Pb2TiSiO6 [P4/mmm] by DFT-PBEsol (remark: without LO-TO splitting) → highest zone-center phonon 715 cm⁻¹
Ga3NPSb [P3m1] by HSEsol → computed band gap 0.00 eV
Ga2In2TeSe2S [Cm] by SevenNet-0+D3(BJ) (machine-learned potential) → volume 27.3 Å³ per atom
Ru3Ti2Ta [P4/mmm] by DFT (LDA) → density of states within about 0.2 eV of the Fermi level 0.577 states/eV per atom
Co5Ti [Cmmm] by PET-OMat-S (machine-learned potential) → volume 11.4 Å³ per atom
SnCuBaGe2 [I4mm] by BEEF-vdW → formation energy -0.34 eV per atom
elpasolite LuNaCs2Br6 [Fm-3m] by DFT-r2SCAN → volume 35.5 Å³ per atom
sulfur (S) [Cmme], under 8 GPa pressure by rVV10 → volume 19.4 Å³ per atom; vs experiment: S (Fddd) at ambient pressure: volume 25.76 Å³/atom (298 K, diffraction)